DFT results

We ran DFT-r2SCAN on RbLa3F10 (Fm-3m) and found that its me* (DOS) is 3.0 m0, its electron effective density of states (Nc) at room temperature is 1.3e+20 cm⁻³, its E_CB2 − E_CB1 is 0.22 eV, its effective mass (holes) is 6.3 m0, its hole density-of-states effective mass is 11 m0 and its effective density of states for holes at room temperature is 9.7e+20 cm⁻³.

When Cm3Re2O10 (C2/m) is calculated with r2SCAN shifted to the HSE06 gap, the calculated onset energy in excess of the band gap Eg is 0.18 eV, the energy at which direct absorption first reaches 10 per micrometre is 1.41 eV, the α_dir(589 nm) is 10 per μm and the ideal PCE at 0.5 μm absorber thickness (direct transitions only) is 27.1 %.

When GdCrSeO6 (P-31c) is calculated with r2SCAN+U, the hole effective mass in the ab plane is 7.3 m0 and the hole effective mass along c is 11 m0.

We ran DFT-r2SCAN on Sr2Ni5Ge4 (Fmmm) and found that its Ni–Ge nearest-neighbor distance is 2.35 Å and its Sr–Ge nearest-neighbor distance is 3.22 Å.

We ran r2SCAN+rVV10 on BaMo3Te3 (P63/m) (remark: metallic, and in good metals electrons carry most of the heat) and found that its Pugh's ratio B/G is 1.71, its compressional wave velocity is 3.68 km/s, its transverse wave speed cT is 2.11 km/s, its average elastic wave velocity vm is 2.35 km/s, its characteristic Debye temperature Θ is 236 K and its minimum lattice thermal conductivity κ_min is 0.50 W/(m·K).

We ran DFT-r2SCAN on SrPtSn (P21/c) and found that its mean atomic volume is 26.6 Å³ per atom. When SrPtSn (Pnma) is measured, the volume is 23.97 Å³/atom (diffraction).

We ran DFT-r2SCAN on Ti5IrZn2 (I4/mmm) and found that its mean Bader basin volume V_Bader of Ti is 11.7 Å³, its mean Bader basin volume V_Bader of Ir is 28.1 Å³ and its mean Bader basin volume V_Bader of Zn is 18.7 Å³.

When Mo4Ir5Zn (P4/mmm) is calculated with DFT-r2SCAN, the unscreened Drude plasma energy is 6.68 eV, the lowest principal unscreened plasma frequency is 5.41 eV, the lowest plasmon frequency is 13.35 eV, the total solar absorptance of an opaque surface is 34 %, the visible light transmittance of a 10 nm film is 11 % and the hyperbolic bandwidth is 0.00 eV.

When C20H14S2 (P21/c) is calculated with r2SCAN+rVV10, the mean Bader effective charge QB of C is -0.05 e, the mean Bader effective charge QB of H is 0.06 e and the mean Bader effective charge QB of S is 0.13 e.

When Ti2Cr3Mn (R-3m) is calculated with DFT-r2SCAN, the average local spin moment of manganese inside atom-centered spheres is 1.48 μ_B.

When Mg4Zn2Ga (R-3m) is calculated with DFT-r2SCAN, the Mg–Zn nearest-neighbor distance is 2.75 Å and the Mg–Ga nearest-neighbor distance is 2.85 Å.

When zirconium(IV) sulfide (ZrS2) (P63/mmc) is calculated with r2SCAN+rVV10 shifted to the HSE06 gap, the calculated onset energy in excess of the band gap Eg is 0.65 eV, the energy at which direct absorption first reaches 10 per micrometre is 2.58 eV, the α_dir(589 nm) is 0.00 per μm and the ideal PCE at 0.5 μm absorber thickness (direct transitions only) is 10.7 %.